DFT results

We ran r2SCAN on the Sc3Co2Si3 (010) surface in Cmcm, #63 and found that its adsorption energy of intact CH4 (r²SCAN) is -0.21 eV. We ran r2SCAN on Ti3Nb2Ga3 in P63/mcm and found that its volume per atom is 16.9 Å^3/atom. We ran r2SCAN on MnSn2O6 in P4_2/mnm, #136 and found that its G is 107 GPa and its E-modulus is 276 GPa. We ran r2SCAN+rVV10 on PbZr4S8 in R-3m, #166 and found that its net magnetic moment μ is 0.00 Bohr magnetons per atom. We ran r2SCAN+rVV10 on Ca8P5Se in I-4 and found that its ρ_calc is 2.79 g/cm^3, its energy relative to the most stable decomposition products is 23 meV/atom, its cohesive energy is 4.19 eV atom⁻¹ and its electronic DOS g(EF) is 0.47 per eV per atom. We ran r2SCAN+rVV10 on Ce2CoSb4 in P-4m2 and found that its computed energy band gap is 0.00 eV. We ran r2SCAN on a dilute Cu solute in Hf2CoSi2 in C2/m, #12 and found that its solution energy of Cu relative to its pure element is -0.02 eV, its enthalpy of solution of Cu at saturation is 0.21 eV, its misfit volume of Cu is 1.5 Å^3 and its heat of solution at saturation minus that from the element is 0.23 eV. When the Ti3MoB4 (012) surface in Pm, #6 is calculated with r2SCAN (remark: on the TiMoB2 side of (012), next to B, Mo and Ti), the energy of dissociatively adsorbed H2 with adjacent fragments, using the r²SCAN functional is -1.39 eV. When the V6Ni16Si7 (100) surface in Fm-3m, #225 is calculated with r2SCAN, the WF is 4.91 eV. When Fe4Ni3 in P-1, #2 is calculated with r2SCAN, the net magnetic moment μ is 1.91 Bohr magnetons per atom. We ran DD-r2SCANH with spin-orbit coupling on cubic Zn2Ti3O8 and found that its computed energy band gap is 5.04 eV. When the Ba5Sn3 (102) surface in I4/mcm, #140 is calculated with r2SCAN, the surface energy is 0.50 J/m^2. When ScRhAl in Pnma, #62 is calculated with r2SCAN, the formation enthalpy is -0.97 eV atom⁻¹. We ran r2SCAN on Y3Cu2Al7 in R-3m, #166 and found that its ρ_calc is 4.41 g/cm^3, its energy relative to the most stable decomposition products is -8 meV/atom, its cohesive energy is 4.31 eV atom⁻¹ and its electronic DOS g(EF) is 0.40 per eV per atom. When the Ba5Sb2O2 (110) surface in Cc, #9 is calculated with r2SCAN, the surface energy is 0.51 J/m^2. We ran r2SCAN+rVV10 on the ZnBe4Te5 (120) surface in I-4, #82 and found that its surface energy is 0.55 J/m^2. When the TiNi27Si26 (110) surface in Pm-3m, #221 (spin polarization neglected) is calculated with r2SCAN, the WF is 4.74 eV. When the Ra5Nb4O15 (0001) surface in P-3m1, #164 is calculated with r2SCAN+rVV10, the surface energy is 0.73 J/m^2. When BaMg2Si2O7 in Cmcm, #63 is calculated with r2SCAN, the bulk modulus B0 is 90 GPa. We ran r2SCAN on a neutral copper-site vacancy in gruzdevite (Cu6Hg3Sb4S12) (in the copper-rich limit) and found that its E_form is 0.58 eV. When rocksalt LuTe is calculated with PBEsol, the computed energy band gap is 0.00 eV. We ran r2SCAN on alpha-Ag3VO4 and found that its net magnetic moment μ is 0.00 Bohr magnetons per atom. We ran r2SCAN+rVV10 on Cs4PbCl6 in R-3c, #167 and found that its formation enthalpy is -2.11 eV atom⁻¹. We ran r2SCAN on NaSrYWO6 in F-43m, #216 and found that its volume per atom is 13.9 Å^3/atom. When Cd2Zn2TeSe3 in C2, #5 is calculated with HSE06+D3, the formation enthalpy is -0.68 eV atom⁻¹. We ran HSE06 on Ba2La2Co4O11 in Pmmm, #47 and found that its computed energy band gap is 2.30 eV. When the Zr2Co17 (12-32) surface in R-3m, #166 is calculated with r2SCAN, the surface energy is 2.47 J/m^2. When LuPdGa in Pnma, #62 is calculated with r2SCAN, the ρ_calc is 10.40 g/cm^3, the energy relative to the most stable decomposition products is -54 meV/atom, the cohesive energy is 4.66 eV atom⁻¹ and the electronic DOS g(EF) is 0.50 per eV per atom. When Gd2SeBr2 in R-3m is calculated with r2SCAN+D4, the volume per atom is 28.6 Å^3/atom. When rhombohedral GdOF is calculated with an estimate of Ce³⁺'s light (PBEsol ΔSCF and a learned potential's force constants, scaled to measurement), the est. Ce(III) 5d-to-4f transition energy in emission is 3.40 eV. We ran HSE06 on Bi15Sc16WO48 in R3, #146 and found that its computed energy band gap is 1.94 eV. We ran r2SCAN on the W24Mo7Sb (111) surface in Fm-3m, #225 and found that its surface energy is 3.15 J/m^2.